First-principles data

Q: What does LDA give for BaAg2As2 (I4/mmm)?
A: The volume is 22 Å³/atom.
As measured, it has a volume of 23.02 Å³/atom (295 K, diffraction).

Q: What does r²SCAN-L give for Ti<sub>3</sub>MoPb<sub>2</sub> (Cmmm)?
A: The volume is 19 Å³/atom.

Q: What does r2SCAN give for CdB<sub>2</sub>O<sub>4</sub> (I4/m) (uniaxially strained by -2.4% along [001])?
A: The volume is 10 Å³/atom.

Task: estimate the PET-OMat-S (machine-learned potential) result for Au5Zn4Si (P4/mmm).
Answer: volume 16 Å³/atom

Task: estimate the EAM (force field) result for MoCu<sub>4</sub> (I4/m).
Answer: volume 13 Å³/atom

Q: What does PBEsol give for Sc<sub>2</sub>ZrPd (P4/mmm) (biaxially strained by +1% in the (001) plane)?
A: The volume is 20 Å³/atom.

Task: estimate the r2SCAN result for MgAl<sub>2</sub>O<sub>4</sub> spinel (biaxially strained by -1% in the (110) plane).
Answer: volume 9 Å³/atom
Experiment gives unstrained MgAl2O4 (Fd-3m) a volume of 9.42 Å³/atom (diffraction).

Q: What does r2SCAN give for CsCaSbCl<sub>6</sub> (P312)?
A: The volume is 37 Å³/atom.

Task: estimate the PBEsol result for LuZn<sub>4</sub> (I4/mmm).
Answer: volume 16 Å³/atom

Task: estimate the MACE-MPA-0 (machine-learned potential) result for HfOSe (P4/nmm) (biaxially strained by -1.5% in the (110) plane).
Answer: volume 14 Å³/atom

Task: estimate the r2SCAN result for CuMoO<sub>4</sub> (Cmcm).
Answer: volume 13 Å³/atom
Experiment gives CuMoO4 (P-1) a volume of 12.68 Å³/atom (diffraction).

Q: What does PBEsol give for Mn2Ga5 (P4/mbm) (at 6 GPa)?
A: The volume is 14 Å³/atom.
Experimentally, Mn2Ga5 (P4/mbm) at ambient pressure has a volume of 15.19 Å³/atom (293 K, diffraction).